- monoclinic Co3NiSi8 in C2/m, #12: PBE mean atomic volume 12.9 Å^3/atom
- cubic MnZn in Pm-3m, #221: PBEsol mean atomic volume 12.7 Å^3/atom [experiment: volume 14.47 Å³/atom (diffraction)]
- monoclinic ordered MoS0.5Se1.5 in P2/m, #10: PBE+D3(BJ) mean atomic volume 19.1 Å^3/atom
- trigonal NbMo2 in P-3m1, #164, (0001)-plane biaxial strain: +3.6%: PET-OMAD-S (machine-learned potential) mean atomic volume 16.5 Å^3/atom
- L10 AuAg in P4/mmm, #123: PET-OMat-S (machine-learned potential) mean atomic volume 17.8 Å^3/atom
- hexagonal yttrium oxide in P6/mmm, #191: PBEsol mean atomic volume 18.2 Å^3/atom [experiment: Y2O3 (Ia-3): volume 14.81 Å³/atom (diffraction)]
- tetragonal LaLuAl2O6 in I-42m, #121, (001)-plane biaxial strain: +0.75%: PET-OMat-S (machine-learned potential) mean atomic volume 10.7 Å^3/atom
- triclinic ordered Sn0.5Ge0.5Se2 in P-1, #2: PBE+D3(BJ) mean atomic volume 23.8 Å^3/atom
- tetragonal yttrium niobate in P-4m2, #115, under an applied pressure of 12 GPa: SevenNet-l3i5 (machine-learned potential) mean atomic volume 11.0 Å^3/atom [experiment: YNbO4 (C2/c) at ambient pressure: volume 12.22 Å³/atom (diffraction)]
- monoclinic ordered Ga0.75Al0.25As0.75Sb0.25 in Cm, #8: r2SCAN mean atomic volume 24.3 Å^3/atom
- orthorhombic FeNiB2 in Pmc2_1, #26: PBEsol mean atomic volume 7.7 Å^3/atom
- hexagonal Fe4HgPb in P-6m2, #187: PBEsol mean atomic volume 14.8 Å^3/atom
- tetragonal NdFe4Al8 in I4/mmm, #139: PBE mean atomic volume 14.9 Å^3/atom
- orthorhombic Ir2NiCuAl4 in Cmmm, #65: PBEsol mean atomic volume 12.9 Å^3/atom
- GeSi2C2Sn in P3m1: r2SCAN mean atomic volume 15.5 Å^3/atom
- AuCuSn2 in P3m1: PBE mean atomic volume 21.5 Å^3/atom